{"formula": "stishovite (SiO2)", "sg": "P42/mnm", "case": "(100) surface, 8.5 Å film", "xc": "HSE06@PBE", "computed lowest direct band-gap energy E_dir [eV]": 6.512, "observed": "bulk SiO2 (P42/mnm): optical gap 8.75 eV (single crystal, 290 K, optical absorption threshold)"}
{"formula": "LiInBr2I2", "sg": "P2/m", "case": "sheet, 2 layers", "xc": "PBE+D3(BJ)", "E_vac − E_CBM [eV]": 5.09}
{"formula": "NbTiO₄", "sg": "Cmmm, #65", "xc": "MACE-MPA-0 (machine-learned potential)", "volume [Å^3/atom]": 11.5}
{"formula": "ordered Mg₀.₂Zn₀.₈Te (112̄0)", "sg": "R3m, #160", "case": "8.7 Å film", "xc": "r2SCAN", "ionization potential [eV]": 5.57}
{"formula": "GaTi₂Si", "case": "(010) slab, about 10 Å thick (on the ordered crystal's own axes), with Cd for the outermost Ga", "xc": "LDA", "remark": "doubtful", "electron work function [eV]": 4.41}
{"formula": "MnP-type iron monophosphide", "sg": "Pnma, #62", "xc": "PBEsol", "remark": "not the ground state", "lattice parameter along the a axis [Å]": 5.096, "b-axis lattice constant [Å]": 3.007, "unit-cell edge length c [Å]": 5.699, "ρ [g/cm3]": 6.603, "average nearest-neighbour interatomic distance [Å]": 2.202, "minimum nearest-neighbour distance [Å]": 2.202, "observed": "a = 5.099, b = 3.251, c = 5.695 Å (diffraction, on the paper's own axes), density 6.07 g/cm³ (orthorhombic)"}
{"formula": "face-centered cubic zirconium (001)", "case": "9.1 Å film", "xc": "PBE", "electron work function [eV]": 3.92, "observed": "Zr (P63/mmc): work function 4.2 eV"}
{"formula": "GeSiO4", "sg": "C2221", "case": "(110) surface, 10.2 Å film", "xc": "PBE", "remark": "doubtful: a label or description may not fit the structure that was computed", "slab thickness between the outermost nuclei [Å]": 6.933}
{"formula": "Ba₆N₂AsP", "sg": "Fm3̄m, #225", "xc": "PET-OMAD-S+D3(BJ) (machine-learned potential)", "volume [Å^3/atom]": 29.2}
{"formula": "Al₃As₂Sb", "sg": "P3m1, #156", "xc": "PBE", "lattice parameter along the a axis [Å]": 4.159, "unit-cell edge length c [Å]": 20.58}
{"formula": "SnPb₄S₃Te₂", "sg": "I4mm, #107", "xc": "PET-OMAD-S (machine-learned potential)", "volume [Å^3/atom]": 28.3}
{"formula": "hexagonal GeSb2Te4", "sg": "R-3m", "xc": "PBE", "volume [Å^3/atom]": 30.4}
{"formula": "V₂TiHfO₈", "sg": "Pm, #6", "xc": "PBE", "density of states within about 0.4 eV of the Fermi energy [states/eV per atom]": 0.205, "DOS spin polarization near EF [%]": 79.81, "largest atomic spin magnetic moment [Bohr magnetons]": 0.997}
{"formula": "Ga (gallium)", "case": "(010) slab, about 12 Å thick, with As for the outermost Ga", "xc": "PBE", "density of states within about 0.2 eV of the Fermi energy [states/eV per atom]": 0.392}
{"formula": "Zr2BC", "sg": "R-3m", "case": "(10-10) surface, 5.8 Å film", "xc": "PBE", "computed energy gap [eV]": 0.00}
{"formula": "Pb3GeSn2", "sg": "Imm2", "xc": "PBEsol", "volume [Å^3/atom]": 35.7}
{"formula": "Zr₂SrBaO₆", "sg": "Fm3̄m, #225", "xc": "MACE-MPA-0 (machine-learned potential)", "formation energy from the elements [eV/atom]": -3.36}
{"formula": "NiRh2Te4", "sg": "Cm", "xc": "LDA", "remark": "doubtful: it includes the strain energy of another functional's geometry", "formation energy from the elements [eV/atom]": -0.29}
{"formula": "Cd₂ZnMg₄O₇", "sg": "Cm, #8", "xc": "SevenNet-l3i5 (machine-learned potential)", "bulk elastic modulus [GPa]": 144}
{"formula": "InNi₂YLu", "sg": "Amm2, #38", "xc": "PBEsol", "density of states within about 0.2 eV of the Fermi energy [states/eV per atom]": 0.550}
{"formula": "Sn₂TiS₃Se₃", "sg": "P3m1, #156", "case": "Bi at the Sn position (next to 3 S and 3 Se), 25% Bi", "xc": "PBEsol", "density of states within about 0.4 eV of the Fermi energy [states/eV per atom]": 0.244}
{"formula": "CdO", "case": "(110) film, about 9 Å thick", "xc": "PBEsol", "E_vac − E_CBM [eV]": 5.25}
{"formula": "PbCO₃ (lead carbonate)", "case": "(010) slab, about 8 Å thick, with S for the outermost O", "xc": "HSE06@PBE", "computed lowest direct band-gap energy E_dir [eV]": 3.317}
{"formula": "W2MoSi6", "sg": "C222", "case": "neutral Si-on-Mo antisite, 36-atom cell", "xc": "PBEsol", "computed E_LUMO − E_HOMO [eV]": 0.000}